Simulation summary

PBEsol gives ZnCdHg10Te12 (space group #1) a formation energy from the elements of -0.1 eV/atom.

PBEsol gives Zr3WO8 (space group P-4m2) (remark: doubtful) a formation energy from the elements of -3.0 eV/atom.

PBE+D3(BJ) predicts that a free-standing 2D crystal of SnGeSe4 (space group #12) (1L nanosheet) has a formation energy from the elements of -0.2 eV/atom.

PET-OMat-S (machine-learned potential) gives MnVCS (space group P3m1) a formation energy from the elements of -0.3 eV/atom.

In the lab, CoPt (P4/mmm) shows a formation enthalpy of -25 kJ/mol (thermochemical compilation). PBEsol predicts that Bh CoPt has a formation energy from the elements of 0.0 eV/atom.

WC gives Ga5As4Sb (space group #160) (remark: doubtful: it includes the strain energy of another functional's geometry) a formation energy from the elements of -0.3 eV/atom.

MACE-MPA-0 (machine-learned potential) predicts that MgZnSn4O10 (space group #38) has a formation energy from the elements of -1.9 eV/atom.

PBEsol predicts that ZrTiInC (space group #187) has a formation energy from the elements of -0.7 eV/atom.